First-principles data

compound  space group  system  functional  remark  result  observed
hexagonal hafnium mononitride  P63/mmc  (0001)-plane biaxial strain: +1%, cell clamped out of plane  PET-OMat-S (machine-learned potential)  -  E_strain 4.293 meV per atom; average in-plane stress (σ_xx + σ_yy)/2 (tensile > 0) 5.758 GPa  -
InGaNSb  R3m  -1.6% uniaxial strain along [0001]  PBEsol  -  calculated VBM–CBM gap 0.00 eV  -
rhombohedral AgLi3Se2  R-3m  -  LAK  doubtful: it includes the strain energy of another functional's geometry  ΔH_f -0.86 eV/atom  -
tetragonal NbSiC2  P-4m2  -  LDA  -  DOS(E_F) 0.658 states/eV per atom; ⟨v_F⟩ 3.440 10⁵ m/s  -
tetragonal ordered Ba0.25Sr0.25Ca0.5TiO3  I4/mmm  biaxial ε_∥ = +1%, (001) plane  r2SCAN  -  E_strain 2.825 meV per atom; average in-plane stress (σ_xx + σ_yy)/2 (tensile > 0) 3.736 GPa  -
trigonal ordered NiSe0.25Te0.75  P-3m1  ordered, space group P-3m1, 25% unlike pairs  PBE  -  volume per atom 17.7 Å³ per atom  -
Cr3Si-type Nb3Si  -  -  PET-OMat-S (machine-learned potential)  -  volume per atom 16.8 Å³ per atom  Nb3Si (Pm-3m): volume 18.79 Å³/atom (diffraction)
trigonal ordered Cd0.25Zn0.75S0.5Se0.5  P3m1  -  r2SCAN  -  lowest zone-center optical phonon frequency (negative if imaginary) 35.37 cm⁻¹  -
NiFePBr  -  nanosheet  LDA  -  density of states within about 0.2 eV of the Fermi energy 0.612 states/eV per atom  -
orthorhombic InCuNiSn  Pmm2  -  PBEsol  -  ΔH_f -0.01 eV/atom  -
Sc3In2N5  I4/mmm  +0.5% biaxial strain in the (001) plane  PET-MAD-S 1.6 (machine-learned potential)  -  volume per atom 11.9 Å³ per atom  -
tetragonal Sr2GeSi2O8  P4bm  -  PBE  doubtful  mean radius of the first coordination shell around the germanium site 1.739 Å  -